Calculated properties

formula & symmetry & system & measured & method & volume [Å³/atom] \\
\hline
In$_{4}$TlI$_{2}$Br$_{3}$ & No. 44 & - & - & GAM & 44 \\
ZnAu$_{3}$ & No. 65 & - & ZnAu3 (Cmce): volume 16.26 Å³/atom (diffraction) & PBEsol & 16 \\
Mg2SeS & P4/mmm & 1 + 1 superlattice & - & r2SCAN+D4 & 19 \\
AlSr$_{2}$O$_{3}$H & No. 107 & (110) in-plane biaxial strain of +1.5% & - & PBEsol & 13 \\
Rh$_{6}$ZrSc & No. 123 & - & - & r2SCAN+SOC & 15 \\
Al2SSe2 & Cc & +1% biaxial strain in the (010) plane & - & PBEsol & 24 \\
Cd$_{4}$Se$_{2}$STe & No. 6 & - & - & LDA & 27 \\
Al$_{5}$P$_{2}$AsN$_{2}$ & No. 119 & - & - & PET-MAD-S 1.6 (machine-learned potential) & 16 \\